{"formula": "Nb3Te5Se", "sg": "Cm", "xc": "DFT (PBE)", "theoretical bandgap energy [eV]": 0.00}
{"formula": "MoVSSeTe2", "sg": "P3m1", "case": "at 1 GPa", "xc": "WC", "theoretical bandgap energy [eV]": 0.00}
{"formula": "WO2", "sg": "P63/mmc", "xc": "GW (G₀W₀@PBE)", "theoretical bandgap energy [eV]": 1.73}
{"formula": "zirconium germanate (ZrGeO4)", "sg": "R-3m", "xc": "DFT (PBEsol)", "theoretical bandgap energy [eV]": 4.61}
{"formula": "PbNa4O3", "sg": "Cc", "xc": "PBEsol0", "theoretical bandgap energy [eV]": 3.68}
{"formula": "wurtzite ZnS", "sg": "P63mc", "case": "started as wurtzite", "measured": "band gap 3.91 eV (2H, 2 K, gap at Gamma)", "xc": "DFT (r2SCAN)", "theoretical bandgap energy [eV]": 2.59}
{"formula": "BiAsSe2Te", "case": "sheet", "xc": "hybrid DFT (HSE06)", "theoretical bandgap energy [eV]": 1.26}
{"formula": "Al2PAs", "sg": "R3m", "xc": "DFT (LDA)", "theoretical bandgap energy [eV]": 1.31}
{"formula": "Ga3PAs2", "sg": "P3m1", "case": "P3m1 order with 33% unlike pairs", "xc": "HSE06@PBE", "theoretical bandgap energy [eV]": 1.24}
{"formula": "TiHfBa2O6", "sg": "Pmm2", "case": "at 3 GPa", "measured": "BaHf0.5Ti0.5O3 (alloy, amorphous): optical gap 4.6 eV (film, spectroscopic ellipsometry)", "xc": "r2SCAN+D3(BJ)+SOC", "theoretical bandgap energy [eV]": 2.81}
{"formula": "lonsdaleite silicon", "case": "+2.4% uniaxial strain along [0001]", "measured": "unstrained Si (4-layer polytype, P63/mmc): band gap 1.2 eV (optical transmission)", "xc": "GW (G₀W₀@LDA)", "remark": "doubtful: the step to a band edge, which was taken from another method's bands, may not hold here", "theoretical bandgap energy [eV]": 1.09}
{"formula": "alpha-cesium chloride", "measured": "band gap 8.3 eV (CsCl type, mostly low-temperature values)", "xc": "PBE+D3(BJ)", "theoretical bandgap energy [eV]": 5.01}
{"formula": "SnHfO4", "sg": "P2_1/m", "xc": "rev-vdW-DF2", "theoretical bandgap energy [eV]": 2.72}
{"formula": "VInNAs", "sg": "P3m1", "xc": "hybrid DFT (HSE06)", "theoretical bandgap energy [eV]": 0.00}
{"formula": "chalcopyrite silver aluminum telluride", "case": "+1.6% biaxial strain in the (001) plane", "measured": "unstrained AgAlTe2 (I-42d): band gap 2.27 eV", "xc": "HSE06@PBE", "theoretical bandgap energy [eV]": 1.80}
{"formula": "CaBa2TeO6", "sg": "I4/m", "xc": "DFT (PBE)", "theoretical bandgap energy [eV]": 3.25}
{"formula": "H2ZnSO5", "sg": "P-1", "case": "-2.4% biaxial strain in the (100) plane", "xc": "PBEsol+D3(BJ)", "theoretical bandgap energy [eV]": 4.83}
{"formula": "hP12-tungsten diboride", "sg": "P6_3/mmc", "case": "-2.4% biaxial strain in the (10-10) plane", "measured": "unstrained WB2 (P63/mmc): band gap 0 eV (metallic, no gap)", "xc": "SCAN", "theoretical bandgap energy [eV]": 0.00}
{"formula": "CdKSb", "sg": "P4/nmm", "case": "-3% biaxial strain in the (001) plane", "xc": "DFT (PBE)", "remark": "doubtful: so small a gap may close between the k-points", "theoretical bandgap energy [eV]": 0.02}
{"formula": "Sc2O2Se", "sg": "I4/mmm", "xc": "hybrid DFT (HSE06)", "theoretical bandgap energy [eV]": 1.91}
{"formula": "AlPt", "sg": "R-3m", "measured": "AlPt (P213): band gap 0 eV (a metal, no gap)", "xc": "DFT (LDA)", "theoretical bandgap energy [eV]": 0.00}
{"formula": "SnTaSe4", "case": "two-dimensional structure", "xc": "AM05", "theoretical bandgap energy [eV]": 0.00}
{"formula": "niobium disilicide (NbSi2)", "sg": "P6/mmm", "measured": "NbSi2 (phase not stated): band gap 0 eV (metallic, no gap)", "xc": "DFT (PBEsol)", "theoretical bandgap energy [eV]": 0.00}
{"formula": "Y2Ge2Te5", "sg": "P-3m1", "case": "P-3m1 order with 43% unlike pairs", "xc": "rVV10", "theoretical bandgap energy [eV]": 0.00}